Calculated properties

With r2SCAN, from the optical spectrum, we obtain for MgAg6Sn (Fm-3m) a plasma energy of the free electrons of 7.06 eV.
Calculations on Li2AlBS4 (I-4) with r2SCAN yield a depth of absorption at 30.4 nm by TDDFT of 291.9 nm, a depth of absorption at 58.4 nm by TDDFT of 19.3 nm, a reflectance at 30.4 nm by TDDFT of 0.22 %, a reflectance at 58.4 nm by TDDFT of 9.3 % and a depth of absorption at 30.4 nm over that at 58.4 nm of 15.1.
With r2SCAN, we obtain for tetragonal CuAlSi2As4 (I-4) an electronic permittivity by r2SCAN of 12.05.
Calculations on trigonal ThAg2As2 (P-3m1) with HSE06 (remark: without LO-TO splitting) yield a highest zone-center phonon of 182 cm⁻¹.
Calculations on monoclinic Cs3ZnAlO4 (C2) with r2SCAN yield a density of 4.88 g/cm³, an energy above competing phases of 17 meV/atom and a cohesive energy of 4.06 eV/atom.
Calculations on tetragonal Li4FeSb2 (P4/nmm) with r2SCAN yield a density-of-states mass of the electrons of 1.74 mₑ, an electron mass in the lightest direction of 0.76 mₑ, an electrons' distance to the next band at their edge of 0.58 eV, a density-of-states mass of the holes of 3.45 mₑ, a hole mass in the lightest direction of 0.75 mₑ and a hole mass in the heaviest direction of 8.58 mₑ.
Calculations on trigonal Hf2HgB2Te (P3m1) with LDA yield a density of 12.44 g/cm³ and a states at Fermi level of 0.50 per eV per atom.
Calculations on LiSbS2 (P41212) with HSE06 yield a calculated band gap of 0.95 eV.
With r2SCAN, we obtain for tetragonal Ag2CuTaSe4 (P-42m) a formation energy of -0.54 eV per atom.
With r2SCAN, of the electrons alone, at long wavelengths, we obtain for monoclinic BaTeO3 (P2_1/m) a birefringence of 0.166 and a refractive index of 1.929.
With r2SCAN+D3, we obtain for monoclinic CsNH2 (P2_1/m) a formation energy of -0.44 eV per atom. When CsNH2 (P4/nmm) is measured, the formation enthalpy is -118.4 kJ/mol (powder, 298.15 K, National Bureau of Standards selected thermochemical value).
Calculations on cubic TiNbRu2 (Fm-3m) with r2SCAN yield a formation energy of -0.53 eV per atom.
With r2SCAN, we obtain for tetragonal Zr2TcOs (P4/mmm) a density of 11.14 g/cm³, a cohesive energy of 6.97 eV/atom and a states at Fermi level of 0.544 per eV per atom.
With r2SCAN+rVV10, averaged at 300 K, we obtain for TlBa2BiS4 (Cmmm) a mean hole mass of 0.29 mₑ.
Calculations on rhombohedral YBF (R-3m) with r2SCAN+rVV10 yield a formation energy of -2.24 eV per atom.
With r2SCAN, we obtain for PtSi2P2 (P21) a density of 6.20 g/cm³, a cohesive energy of 4.83 eV/atom and a states at Fermi level of 0.033 per eV per atom.